1. rock-salt barium selenide: r2SCAN ρ 4.835 g/cm³, average nearest-neighbor distance 3.336 Å, lattice constant a 6.673 Å, ⟨d<sub>NN</sub>⟩ (Se site, 6-fold coordination) 3.336 Å [experiment: density 5.02 g/cm³ (B1), a = 6.6 Å (cubic, 298 K)]
2. CoVP<sub>2</sub>O<sub>8</sub> in #11: PBE+U formation enthalpy -2.4 eV atom⁻¹
3. TaMoN<sub>2</sub> in #156: PBE ρ 12.03 g/cm³, average nearest-neighbor distance 2.195 Å, lattice constant a 2.901 Å, c-axis length 11.56 Å, ⟨d<sub>NN</sub>⟩ (Ta site, 6-fold coordination) 2.230 Å
4. hcp copper in #194, +2.4% (11-20) biaxial strain, out-of-plane dimension fixed: GFN1-xTB (tight binding) (remark: without LO-TO splitting) ω<sub>max</sub>(Γ) 125 cm⁻¹
5. CuS in P42/mmc, at 10 GPa: r2SCAN density of states within about 0.2 eV of the Fermi energy 0.361 states/eV per atom, average Fermi velocity 6.634 10⁵ m/s
6. ilmenite-type MnNiO3 in R-3, -1.6% biaxial strain in the (11-20) plane: PBEsol CBM effective mass 2.65 m_0
7. ordered Hf<sub>0.5</sub>Zr<sub>0.5</sub>N in #59: r2SCAN theoretical energy gap 0.0 eV
8. wurtzite zinc sulfide: HSE06@PBE theoretical minimum direct energy gap 3.378 eV [experiment: band gap 3.91 eV (2H, 2 K, gap at Gamma)]
9. ordered Mg<sub>0.5</sub>Zn<sub>0.5</sub>O in #156, under biaxial strain of +1% in the (11-20) plane: rigid-ion Morse (force field) E<sub>strained</sub> − E<sub>unstrained</sub> 1.055 meV/atom, average in-plane stress (tensile positive) 1.455 GPa
10. ScInSi<sub>2</sub>O<sub>7</sub> in #5, at 3 gigapascals: optB88-vdW harmonic average of the effective mass of holes over crystal directions 2.250 m_0
11. Ni2CuIn in F-43m: MACE-MPA-0 (machine-learned potential) frequency of the lowest Γ-point optical mode (negative values denote imaginary frequencies) 126.7 cm⁻¹
12. Ta3Cr3Ga2 in Pmm2: PBE (remark: doubtful) maximum atom-resolved spin moment 0.284 μ_B
13. P<sub>2</sub>MoO<sub>8</sub> in #58: HSE06@PBE theoretical minimum direct energy gap 2.880 eV
14. KLaNb<sub>2</sub>O<sub>6</sub> in #123: MACE-MPA-0 (machine-learned potential) frequency of the lowest Γ-point optical mode (negative values denote imaginary frequencies) -51.53 cm⁻¹
15. CdMn3Se4 in P3m1, +2.4% biaxial strain in the (0001) plane: MACE-MPA-0 (machine-learned potential) average volume per atom 28 Å³ per atom
16. Y<sub>5</sub>Si<sub>3</sub>C in #193: PET-MAD-S 1.6 (machine-learned potential) average volume per atom 22 Å³ per atom
17. Cr2Cu2C in P4/mmm: WC (remark: not the ground state; doubtful) density of states within about 0.2 eV of the Fermi energy 0.540 states/eV per atom, spin polarization near the Fermi level -23.94 %, maximum atom-resolved spin moment 3.097 μ_B
18. YMo<sub>2</sub>Fe<sub>10</sub> in #71: PBE maximum atom-resolved spin moment 2.470 μ_B [experiment: YMo2Fe10 (alloy, I4/mmm): ordered moment 1.8 μB (for Fe, 6 K, neutron powder diffraction)]
19. ordered In<sub>0.2</sub>Ga<sub>0.4</sub>Al<sub>0.4</sub>Sb in #44, under biaxial strain of -1% in the (100) plane: MACE-MPA-0 (machine-learned potential) average volume per atom 31 Å³ per atom
20. CoNiCuAl<sub>3</sub> in #38, [100]–[001] shear strain: +3%: r2SCAN density of states within about 0.2 eV of the Fermi energy 0.402 states/eV per atom, E<sub>strained</sub> − E<sub>unstrained</sub> 4.371 meV/atom, τ 3.935 GPa
21. Ag<sub>5</sub>Ti<sub>2</sub>F<sub>13</sub> in #12, under biaxial strain of +1.5% in the (001) plane: PBE average volume per atom 15 Å³ per atom
22. Sr2ZrTiO6 in Fm-3m: PBEsol energy difference ΔE with respect to the P4/mmm phase -13.76 meV/atom
23. SnPbSeTe in #160: HSE06@PBE theoretical energy gap 0.5 eV
24. OsAl2 in I4/mmm, +0.8% biaxial strain in the (001) plane: PBEsol theoretical energy gap 0.3 eV